{"formula": "orthorhombic TlAgSe", "sg": "Pnma", "xc": "r²SCAN", "V/N [Å³ per atom]": 24.8, "expt.": "volume 25.11 Å³/atom (diffraction)"}
{"formula": "tetragonal TaK₃O₈", "sg": "I4̄2m", "xc": "r2SCAN+D3(BJ)-ATM", "remark": "without LO-TO splitting", "maximum zone-center phonon frequency (no LO-TO splitting) [cm⁻¹]": 905, "expt.": "highest zone-centre phonon 833 cm⁻¹ (powder, room-temperature Raman)"}
{"formula": "monoclinic ordered Sn₀.₂₅Ge₀.₇₅O₂", "sg": "P2", "case": "uniaxial strain ∥ [001]: +2%, transverse dimensions constant", "xc": "optB88-vdW", "ΔE vs. the undeformed cell [meV atom⁻¹]": 4.389, "uniaxial stress (tension positive) [GPa]": 6.691}
{"formula": "VNbS4", "case": "sheet, +2% uniaxial strain along a shortest lattice vector, other dimensions held", "xc": "LDA", "remark": "doubtful", "work function φ [eV]": 6.17}
{"formula": "hexagonal Pd₂Ge", "sg": "P6̄2m", "case": "under biaxial strain of +3% in the (0001) plane, other dimensions fixed", "xc": "GGA-PBEsol", "density of states N(E) averaged over approximately E_F ± 0.2 eV [states/eV per atom]": 0.237, "ΔE vs. the undeformed cell [meV atom⁻¹]": 29.57, "mean in-plane normal stress in the tension-positive convention [GPa]": 10.13}
{"formula": "trigonal AlGa₂P₂As", "sg": "P3m1", "xc": "PBEsol+D3(BJ)", "calculated band-gap energy [eV]": 1.19}
{"formula": "ε-cobalt monosilicide", "xc": "GGA-PBE", "ρ_calc [g cm⁻³]": 6.651, "average nearest-neighbor distance [angstrom]": 2.316, "lattice parameter along the a axis [angstrom]": 4.429, "avg. NN distance at the Co site (7 neighbors) [angstrom]": 2.373, "expt.": "density 6.5 g/cm³ (B20), a = 4.447 Å (FeSi type (B20), X-ray diffraction)"}
{"formula": "ScCo6InN2", "sg": "P4/mmm", "xc": "PET-OMat-S (machine-learned potential)", "frequency of the lowest Γ-point optical mode (negative values denote imaginary frequencies) [cm⁻¹]": 95.19}
{"formula": "orthorhombic Hf₂FeNaO₆", "sg": "Amm2", "xc": "LAK", "remark": "not the ground state; doubtful", "electron band mass [m₀]": 4.97}
{"formula": "trigonal ordered Cd₀.₅Zn₀.₅O", "sg": "P3m1", "case": "-1% biaxial strain parallel to (0001)", "xc": "LDA", "ΔE vs. the undeformed cell [meV atom⁻¹]": 1.215, "mean in-plane normal stress in the tension-positive convention [GPa]": -1.454}
{"formula": "cubic perovskite barium stannate", "case": "+1% [001] uniaxial strain", "xc": "RPBE", "ΔE vs. the undeformed cell [meV atom⁻¹]": 0.828, "uniaxial stress (tension positive) [GPa]": 1.859}
{"formula": "rhombohedral CoIr", "sg": "R3̄m", "case": "under biaxial strain of -2.4% in the (112̄0) plane, other dimensions fixed", "xc": "GGA-PBE", "magnetic moment [μB/atom]": 0.00}